{"formula": "Na3BS3 (sodium orthothioborate)", "sg": "#15", "xc": "HSE06@PBE", "computed E_gap [eV]": 3.67}
{"formula": "CuPt-ordered GaAs0.5Sb0.5", "xc": "r2SCAN+D3(BJ)", "density of states N(E) averaged over approximately EF ± 0.2 eV [states/eV per atom]": 0.011}
{"formula": "CuNi4La", "sg": "#187", "case": "uniaxial strain ∥ [0001]: +1%", "xc": "CHGNet 0.3.0 (machine-learned potential)", "strain-induced change in total energy [meV atom⁻¹]": 0.554, "uniaxial stress σ (positive in tension) [GPa]": 1.151}
{"formula": "ordered Na0.5Li0.5FeF3", "sg": "#38", "case": "+2% axial strain along [001] at fixed cross-section", "xc": "DFT (LDA)", "computed E_gap [eV]": 0.00}
{"formula": "ordered In0.75Ga0.25P", "sg": "#215", "case": "uniaxial strain ∥ [110]: -1.2%", "xc": "GW (G₀W₀@PBE)", "computed minimum vertical band gap [eV]": 1.348, "experiment": "In0.75Ga0.25P (P63mc): band gap 1.6 eV (nanostructure, 10 K, photoluminescence assigned to band-to-band emission)"}
{"formula": "zinc-blende copper monochloride", "xc": "DFT-HSE06", "computed E_gap [eV]": 2.45, "experiment": "band gap 3.3 eV"}
{"formula": "Na3CaLuSe4", "sg": "P-43m", "xc": "DFT-PBEsol", "bulk elastic modulus [GPa]": 37}
{"formula": "ordered HfW0.5Mo1.5N3", "sg": "#156", "case": "-0.75% isotropic strain within the (0001) plane", "xc": "PET-OMAD-S (machine-learned potential)", "cell volume per atom [A^3/atom]": 10.3}